Calculations on wurtzite Si₀.₅Ge₀.₅ with PW91 yield a shear modulus (Hill average) of 53.48 GPa, a Young's modulus (Hill average) of 129.3 GPa, an energy relative to the I-4m2 structure of 25.59 meV/atom, a Poisson's ratio (Hill average) of 0.209 and a Vickers hardness (empirical estimate) of 8.076 GPa. Calculations on NiCoHfSi₂ (space group C2) with PET-OMat-S (machine-learned potential) yield a shear modulus (Hill average) of 79.40 GPa, a Young's modulus (Hill average) of 207.4 GPa, a highest zone-centre vibration of the computed cell of 511.3 cm⁻¹ and an energy relative to the I-4m2 order of -7.042 meV/atom. With PET-OMat-S (machine-learned potential), we obtain for Al a shear modulus (Hill average) of 26.90 GPa, a Young's modulus (Hill average) of 72.19 GPa, an elastic constant C11 of 104.8 GPa, an elastic constant C12 of 61.78 GPa, an elastic constant C44 of 31.21 GPa and a Poisson's ratio (Hill average) of 0.342. In experiments on it, the shear modulus is 25 GPa (approximate), the Young's modulus is 70 GPa (fcc), the C11 is 108.2 GPa (single crystal, 293 K, isothermal), the C12 is 61.3 GPa (cubic, single crystal, 298 K), the C44 is 29 GPa (fcc, single crystal) and the Poisson's ratio is 0.35 (polycrystal, 295 K). With MACE-MPA-0+D3(BJ) (machine-learned potential), we obtain for Zr5S9Se (space group P3m1) a shear modulus (Hill average) of 23.46 GPa, a Young's modulus (Hill average) of 59.98 GPa, an elastic constant C11 of 149.3 GPa, an elastic constant C12 of 30.53 GPa, an elastic constant C13 of 15.03 GPa and an elastic constant C33 of 48.65 GPa. Calculations on HfCaO₂S (space group P4/mmm) (at 3 gigapascals) with DFT (LDA) yield a shear modulus (Hill average) of 78.97 GPa, a Young's modulus (Hill average) of 202.7 GPa, an elastic constant C11 of 423.0 GPa, an elastic constant C12 of 96.69 GPa and an elastic constant C13 of 40.00 GPa. With MACE-MPA-0 (machine-learned potential), we obtain for hexagonal WC (space group P-6m2) a shear modulus (Hill average) of 255.9 GPa, a Young's modulus (Hill average) of 655.1 GPa, an elastic constant C11 of 833.6 GPa, an elastic constant C12 of 306.1 GPa, an elastic constant C13 of 313.0 GPa and an elastic constant C33 of 942.7 GPa. Experiment gives it a shear modulus of 270 GPa (ceramic, typical value), a Young's modulus of 669 GPa (ceramic, 298 K, self-bonded sintered compact), a C11 of 720 GPa (single crystal, ultrasonic pulse-echo), a C12 of 254 GPa (single crystal), a C13 of 267 GPa (single crystal) and a C33 of 972 GPa (single crystal). Calculations on NiSi₂ (space group I4/mmm) with SevenNet-l3i5 (machine-learned potential) (remark: doubtful: it relaxed to a cell whose proportions differ from the given one's by over 8%) yield a shear modulus (Hill average) of 56.06 GPa, a Young's modulus (Hill average) of 152.0 GPa, an energy relative to the fluorite structure of 297.2 meV/atom and a Poisson's ratio (Hill average) of 0.356. With PET-OMat-S (machine-learned potential), we obtain for GaSb (space group P6₃mc) (lattice fixed to that of InSb) a shear modulus (Hill average) of 21.43 GPa, a Young's modulus (Hill average) of 45.55 GPa, an elastic constant C11 of 47.65 GPa, an elastic constant C12 of 4.63 GPa, an elastic constant C13 of -0.03 GPa and an elastic constant C33 of 51.84 GPa. Experiment gives unstrained GaSb (F-43m) a shear modulus of 34.2 GPa (isotropic average of measured elastic constants). Experiment gives unstrained GaSb (cubic, F-43m) a Young's modulus of 76 GPa (298 K). Calculations on GaP with PET-OMat-S+D3(BJ) (machine-learned potential) yield a shear modulus (Hill average) of 51.21 GPa, a Young's modulus (Hill average) of 127.2 GPa, an elastic constant C11 of 129.0 GPa, an elastic constant C12 of 58.60 GPa, an elastic constant C44 of 65.81 GPa and a Poisson's ratio (Hill average) of 0.242. In experiments on it, the shear modulus is 56.5 GPa, the Young's modulus is 140 GPa, the C11 is 141.2 GPa (zincblende, single crystal, 300 K, n-type, 1-8e16 cm-3), the C12 is 62.03 GPa, the C44 is 70.47 GPa (single crystal, 300 K) and the Poisson's ratio is 0.305 (298 K). With PET-OMat-S (machine-learned potential), we obtain for ZrW2TiSi4 (space group Pmm2) a shear modulus (Hill average) of 48.89 GPa, a Young's modulus (Hill average) of 132.8 GPa, a Poisson's ratio (Hill average) of 0.358, a longitudinal speed of sound in a polycrystal of 5.220 km/s, a transverse speed of sound in a polycrystal of 2.451 km/s and an elastic Debye temperature of 327.4 K. Calculations on CuK₂AsCl₆ (space group Fm3̄m) with SevenNet-l3i5 (machine-learned potential) yield a shear modulus (Hill average) of 5.74 GPa, a Young's modulus (Hill average) of 16.26 GPa, an elastic constant C11 of 34.42 GPa, an elastic constant C12 of 31.44 GPa, an elastic constant C44 of 12.87 GPa and a Poisson's ratio (Hill average) of 0.416. Calculations on Hg₂ScAu (space group Fm3̄m) with PET-MAD-S 1.6 (machine-learned potential) yield a shear modulus (Hill average) of 21.47 GPa, a Young's modulus (Hill average) of 59.48 GPa, an elastic constant C11 of 94.85 GPa, an elastic constant C12 of 82.44 GPa, an elastic constant C44 of 45.93 GPa and a Poisson's ratio (Hill average) of 0.386. Calculations on AgYLiP₂ (space group Pmmm) with PET-MAD-S 1.6 (machine-learned potential) (remark: doubtful: it relaxed to a cell whose proportions differ from the given one's by over 8%) yield a shear modulus (Hill average) of 30.70 GPa, a Young's modulus (Hill average) of 80.88 GPa, a Poisson's ratio (Hill average) of 0.317, a longitudinal speed of sound in a polycrystal of 4.780 km/s, a transverse speed of sound in a polycrystal of 2.473 km/s and an elastic Debye temperature of 317.0 K. With SevenNet-l3i5 (machine-learned potential), we obtain for BiCd₄YO₄ (space group P4/mmm) a shear modulus (Hill average) of 17.86 GPa, a Young's modulus (Hill average) of 49.23 GPa, an elastic constant C11 of 110.5 GPa, an elastic constant C12 of 65.84 GPa, an elastic constant C13 of 45.96 GPa and an elastic constant C33 of 82.54 GPa. With MACE-MPA-0 (machine-learned potential), we obtain for rock salt AlN a shear modulus (Hill average) of 222.4 GPa, a Young's modulus (Hill average) of 514.0 GPa, an elastic constant C11 of 445.2 GPa, an elastic constant C12 of 150.5 GPa and an elastic constant C44 of 293.1 GPa. Experiment gives AlN (P63mc) a shear modulus of 128 GPa (isotropic average). Experiment gives AlN (phase not stated) a Young's modulus of 320 GPa (298 K, sintered engineering ceramic, bending). Calculations on In₃P₂As (space group C222) with PET-OMat-S (machine-learned potential) yield a shear modulus (Hill average) of 29.15 GPa, a Young's modulus (Hill average) of 74.12 GPa, a highest zone-centre vibration of the computed cell of 304.7 cm⁻¹ and an energy relative to the I-4m2 order of -0.154 meV/atom. With PET-OMat-S (machine-learned potential), we obtain for Ti₂ZrN₃ (space group I4/mmm) a shear modulus (Hill average) of 140.0 GPa, a Young's modulus (Hill average) of 354.4 GPa, an elastic constant C11 of 445.1 GPa, an elastic constant C12 of 193.8 GPa, an elastic constant C13 of 131.2 GPa and an elastic constant C33 of 469.3 GPa. With EAM (force field), we obtain for Ag₃Co (space group P6̄m2) a shear modulus (Hill average) of 41.42 GPa, a Young's modulus (Hill average) of 111.5 GPa, an elastic constant C11 of 184.8 GPa, an elastic constant C12 of 102.4 GPa, an elastic constant C13 of 78.04 GPa and an elastic constant C33 of 197.1 GPa. With DFT-PBE, we obtain for InAl3N2P2 (space group Pm) a shear modulus (Hill average) of 57.00 GPa, a Young's modulus (Hill average) of 145.9 GPa, a Poisson's ratio (Hill average) of 0.280, a Vickers hardness (empirical estimate) of 8.607 GPa, a longitudinal speed of sound in a polycrystal of 7.145 km/s and a transverse speed of sound in a polycrystal of 3.953 km/s. With PET-MAD-S 1.6 (machine-learned potential), we obtain for AuCu3-type Sn₃Th a shear modulus (Hill average) of 21.02 GPa, a Young's modulus (Hill average) of 57.83 GPa, an elastic constant C11 of 90.50 GPa, an elastic constant C12 of 71.03 GPa, an elastic constant C44 of 34.97 GPa and a Poisson's ratio (Hill average) of 0.376. With DFT (LDA), we obtain for WZ InAs (remark: doubtful) a shear modulus (Hill average) of 26.38 GPa, a Young's modulus (Hill average) of 68.93 GPa, an elastic constant C11 of 97.07 GPa, an elastic constant C12 of 46.63 GPa, an elastic constant C13 of 32.77 GPa and an elastic constant C33 of 116.3 GPa. When InAs (F-43m) is measured, the shear modulus is 30.5 GPa (isotropic average) and the Young's modulus is 74 GPa. With PET-OMat-S (machine-learned potential), we obtain for LaRh2InBi (space group I4mm) a shear modulus (Hill average) of 17.42 GPa, a Young's modulus (Hill average) of 48.69 GPa, an elastic constant C11 of 89.66 GPa, an elastic constant C12 of 72.17 GPa, an elastic constant C13 of 69.57 GPa and an elastic constant C33 of 118.0 GPa. With DFT-PBE, we obtain for InSb a shear modulus (Hill average) of 19.08 GPa, a Young's modulus (Hill average) of 48.79 GPa, an elastic constant C11 of 53.67 GPa, an elastic constant C12 of 28.18 GPa, an elastic constant C44 of 25.01 GPa and a Poisson's ratio (Hill average) of 0.278. As measured, it has a shear modulus of 22.1 GPa (isotropic average of measured elastic constants), a Young's modulus of 61.9 GPa (zincblende, isotropic polycrystal average), a C11 of 67.2 GPa (ZnS type, single crystal, adiabatic), a C12 of 36.7 GPa (single crystal, 298 K, adiabatic), a C44 of 30.2 GPa (ZnS type, single crystal, adiabatic) and a Poisson's ratio of 0.298 (isotropic average of measured elastic constants). Calculations on WPbNa₆O₈ (space group P2) with PET-OMat-S (machine-learned potential) yield a shear modulus (Hill average) of 37.10 GPa and a Young's modulus (Hill average) of 92.52 GPa.